Computed values

Q: What does rVV10 give for Ca2YPt2PdGa3 [Amm2] (at 3 GPa)?
A: The average volume per atom is 19.9 A^3/atom.

Task: estimate the DFT (PBEsol) result for delta-AuSn ([0001] axis strained uniaxially by +1.5%).
Answer: average volume per atom 22.7 A^3/atom
Experimentally, unstrained AuSn (P63/mmc) has a volume of 22.35 Å³/atom (diffraction).

Task: estimate the DFT (PBEsol) result for Ni2CoSn [F-43m].
Answer: formation energy -0.02 eV atom⁻¹

Q: What does mBJ give for dolomite-type MgCdC2O6 [R-3] ([11-20] axis strained uniaxially by -1.5%)?
A: The calculated lowest direct bandgap is 7.124 eV.

Task: estimate the RPA@r2SCAN result for MgZnC [P42/mmc].
Answer: energy difference ΔE with respect to the F-43m ordered configuration 75.09 meV/atom

Task: estimate the DFT (PBEsol) result for Ta2MnCuPt12 [I4/mmm] (+1% isotropic strain within the (001) plane).
Answer: strain along the (001) plane normal -1.200 %

Q: What does hybrid DFT (HSE06) give for Pb2CdS3 [Amm2]?
A: The calculated lowest direct bandgap is 1.410 eV.

Q: What does GW (G0W0@HSE06) give for GeSe2 [I-42d]?
A: The calculated lowest direct bandgap is 3.421 eV.
Experiment gives GeSe2 (P21/c) a band gap of 2.5 eV (crystalline).

Q: What does rVV10 give for C8H8OS2 [P-1] (remark: doubtful: the cell isn't fully relaxed)?
A: The directionally averaged hole effective mass (harmonic mean) is 5.538 m_0.

Q: What does DFT (LDA) give for AuS2Cl [C2221] ([100] axis strained uniaxially by +1%)?
A: The CBM effective mass is 0.32 m_0.

Task: estimate the optB88-vdW result for RuPtNi4Si6 [Pmm2].
Answer: average volume per atom 12.7 A^3/atom

Q: What does MS0 give for CeBr3 [P63/m]?
A: The average volume per atom is 31.2 A^3/atom.

Task: estimate the hybrid DFT (HSE06) result for CsCrTeO6 [P312] (at 5 GPa).
Answer: CBM effective mass 3.57 m_0

Task: estimate the DFT (PBEsol) result for Pb4SnSe2Te3 [Imm2] (+1.5% isotropic strain within the (010) plane) (remark: doubtful: the gap is so narrow that the bands may be inverted).
Answer: CBM effective mass 0.11 m_0

Task: estimate the SCAN result for W2Cr3N5 [P-6m2].
Answer: calculated band gap 0.00 eV

Task: estimate the DFT (r2SCAN) result for Ac2SeH4 [R-3m].
Answer: bulk modulus 64 GPa

Q: What does DFT (PBEsol) give for Gd3Co2Zn [P4/mmm] (remark: doubtful)?
A: The average volume per atom is 19.5 A^3/atom.

Task: estimate the rVV10 result for CBr4 [I-42m].
Answer: calculated lowest direct bandgap 2.282 eV

Task: estimate the DFT (PBEsol) result for Sn2SeO5 [P-421c].
Answer: Debye temperature derived from elastic moduli 201.3 K

Task: estimate the DFT (PBEsol) result for Cu2HgGeSe2Te2 [Fmm2].
Answer: average volume per atom 25.4 A^3/atom

Q: What does DSH give for Bi2O3 [P31c] (-3.6% biaxial strain in the (0001) plane)?
A: The calculated band gap is 2.37 eV.
In the lab, unstrained Bi2O3 (α, monoclinic, P21/c) shows a band gap of 2.85 eV.

Q: What does DFT (r2SCAN) give for Mg3ZnSeTe3 [P3m1]?
A: The strong optical absorption onset E_onset at 10 μm⁻¹ is 3.386 eV, the optical reflectance for 589 nm light is 20.41 %, the n at 589 nm is 2.648, the extinction coefficient at 589 nm is 0.022, the n at 193 nm is 1.905 and the extinction coefficient at 193 nm is 2.142.

Q: What does MACE-MPA-0+D3(BJ) (machine-learned potential) give for stannite Cu2ZnSnS4 ([110] axis strained uniaxially by +2.25%)?
A: The energy difference ΔE with respect to the unstrained lattice is 2.307 meV/atom and the stress along the uniaxial loading direction (positive for tension) is 1.669 GPa.

Task: estimate the r2SCAN+D3(BJ) result for SbB2NAs2 [Imm2] (at 3 GPa).
Answer: electronic DOS in a window of about ±0.2 eV centered on the Fermi energy 0.218 states/eV per atom